Task: estimate the HSE06@PBE result for ordered Mg0.5Cd0.5Se0.25Te0.75 (Fmm2).
Answer: calculated VBM–CBM gap 2.17 eV

Q: What does PBE give for Ti2NiCuO6 (R3)?
A: The ρ is 5.042 g/cm^3, the nearest-neighbor distance averaged over all atoms is 1.921 angstrom, the lattice parameter a is 5.081 angstrom, the length of lattice vector c is 13.87 angstrom and the average Cu-site bond length (6 nearest neighbors) is 2.116 angstrom.

Q: What does PBE give for NiFeB2 (Imma)?
A: The calculated VBM–CBM gap is 0.00 eV.

Task: estimate the MACE-MPA-0 (machine-learned potential) result for ordered Hf0.25Zr0.75O2 (Pmm2) (uniaxially strained by -2.4% along [010], zero transverse strain).
Answer: strain energy 7.127 meV atom⁻¹ and σ (uniaxial, tension positive) -8.397 GPa

Task: estimate the PBEsol result for Al2In4P5Sb (Cm).
Answer: formation energy per atom -0.22 eV per atom

Q: What does PW91 give for hcp Ni (P63/mmc) (remark: doubtful: it includes the strain energy of another functional's geometry)?
A: The total energy with respect to the face-centered cubic phase is 27.99 meV atom⁻¹.

Q: What does LDA give for TaZr (P4/mmm)?
A: The mean density of states in a window of roughly ±0.2 eV centred on E_F is 1.476 states/eV per atom and the mean carrier speed at the Fermi energy is 4.306 10⁵ m/s.

Q: What does MACE-MPA-0 (machine-learned potential) give for Al6Cu2Ru (I4/mmm)?
A: The c44 is 51.67 GPa, the ν_H is 0.321, the longitudinal sound velocity v_l (polycrystalline) is 5.879 km s⁻¹, the S-wave velocity of the polycrystalline material is 3.016 km s⁻¹ and the Debye temperature Θ_D from the average sound velocity is 395.0 K.

Q: What does LDA give for Nb2TaCs3O9 (Cm) (lattice fixed to that of Rb3TaNb2O9)?
A: The electron effective mass is 0.53 m₀.

In experiments on unstrained Cd3Au (P63cm), the volume is 20.38 Å³/atom (diffraction).
Q: What does PBEsol give for Cd3Au (Pm-3m) ((001)-plane biaxial strain: +1.6%)?
A: The mean atomic volume is 19.3 Å³/atom.

Task: estimate the PET-MAD-S 1.6 (machine-learned potential) result for CuLiHBr (R3m) (remark: without LO-TO splitting).
Answer: highest optical phonon frequency at Γ 1757 1/cm

Q: What does PBEsol give for HgCs2Se2 (Pbam)?
A: The electron effective mass is 0.41 m₀.

Task: estimate the PBE result for Cu5Ni3Pt2 (C2/m) (uniaxial strain ε = +3% along [100]) (remark: doubtful).
Answer: mean density of states in a window of roughly ±0.2 eV centred on E_F 0.673 states/eV per atom

Task: estimate the revPBE result for CoNi3Fe3Mn (Pmm2) (at 9 GPa).
Answer: calculated VBM–CBM gap 0.00 eV

As measured, Ir (Fm-3m) has a longitudinal speed of sound of 5285 m/s (polycrystal, 293 K), a transverse speed of sound of 3.14 km/s (cubic, 0 K) and a Debye temperature of 420 K (low-temperature value).
Q: What does PET-OMAD-S (machine-learned potential) give for iridium?
A: The longitudinal sound velocity v_l (polycrystalline) is 5.675 km s⁻¹, the S-wave velocity of the polycrystalline material is 3.382 km s⁻¹ and the Debye temperature Θ_D from the average sound velocity is 462.1 K.

Task: estimate the r2SCAN result for Al2O3 (R-3) (-1% uniaxial strain along [0001]).
Answer: electron effective mass 0.40 m₀

Q: What does PBEsol give for ordered Hf0.5Ti0.5O2 (P-421m) (remark: without LO-TO splitting)?
A: The highest optical phonon frequency at Γ is 801 1/cm.

Q: What does PBE give for Y2Mn2N3Cl3 (P-6m2)?
A: The lattice parameter a is 3.734 angstrom, the length of lattice vector c is 14.99 angstrom, the ρ is 3.999 g/cm^3 and the nearest-neighbor distance averaged over all atoms is 2.269 angstrom.

Q: What does PBE give for AgLiSiO3 (Pmm2) (remark: doubtful)?
A: The hole conductivity effective mass (directional harmonic mean) is 1.206 m₀.

Q: What does r2SCAN give for RbNiPbF7 (Cmcm)?
A: The magnetic moment is 0.00 μB per atom.

Q: What does PBEsol give for NiAs-type niobium monosulfide (P63/mmc) ((0001)-plane biaxial strain: +3%)?
A: The minimum optical phonon frequency ω_min at the Γ point (imaginary modes negative) is 153.9 1/cm.

Task: estimate the PBEsol result for ZnMg2O3 (P-3m1) (uniaxial strain ε = -1.5% along [0001]).
Answer: strain energy 2.058 meV atom⁻¹ and σ (uniaxial, tension positive) -4.382 GPa

Q: What does PBE give for Ti2GaCuO6 (R3) (uniaxial strain ε = +1.6% along [1-100])?
A: The calculated VBM–CBM gap is 0.91 eV.

Task: estimate the EAM (force field) result for Ag6Mg (I4/mmm) (uniaxial strain ε = -0.5% along [100]).
Answer: mean atomic volume 17.8 Å³/atom

Q: What does PBEsol give for ordered SnS0.2Se0.4Te0.4 (Imm2) ((100)-plane biaxial strain: +1%)?
A: The lattice parameter a is 4.232 angstrom, the b is 6.135 angstrom, the length of lattice vector c is 21.58 angstrom, the ρ is 6.156 g/cm^3, the nearest-neighbor distance averaged over all atoms is 2.954 angstrom and the shortest bond length from S to its first coordination sphere is 2.856 angstrom.

Task: estimate the PBEsol result for Al5Ta3 (P4/mmm).
Answer: calculated VBM–CBM gap 0.00 eV

Task: estimate the GW (G0W0 from PBE) result for antifluorite Rb2S (Fm-3m).
Answer: calculated VBM–CBM gap 3.63 eV

Q: What does PET-MAD-S 1.6 (machine-learned potential) give for RuCS (Pmn21) ((100)-plane biaxial strain: -3.6%)?
A: The strain energy is 59.80 meV atom⁻¹ and the avg. in-plane stress (+ = tension) is -24.93 GPa.

Task: estimate the rev-vdW-DF2 result for ordered NbW0.5Mo0.5S4 (P-6m2) (uniaxial strain ε = -0.5% along [11-20]).
Answer: mean atomic volume 18.5 Å³/atom

Q: What does PBEsol give for a sheet of MoS2?
A: The nearest-neighbor distance averaged over all atoms is 2.391 angstrom, the vertical distance between the top and bottom atoms is 3.117 angstrom, the lattice parameter a is 3.141 angstrom and the average Mo-site bond length (6 nearest neighbors) is 2.391 angstrom.

Task: estimate the PBEsol result for ordered ZnS0.5Te0.5 (P3m1).
Answer: G_H 26.88 GPa, Young's modulus (Voigt–Reuss–Hill average) 70.15 GPa, c11 97.00 GPa, c12 42.88 GPa and c13 34.80 GPa

When unstrained NbC (Fm-3m) is measured, the zone-centre TO phonon is 17 THz, or 567 cm⁻¹ (zone-centre optical mode, TO and LO not distinguished).
Task: estimate the PBE result for rocksalt niobium carbide (Fm-3m) ((001)-plane biaxial strain: +2.25%) (remark: without LO-TO splitting).
Answer: highest optical phonon frequency at Γ 542 1/cm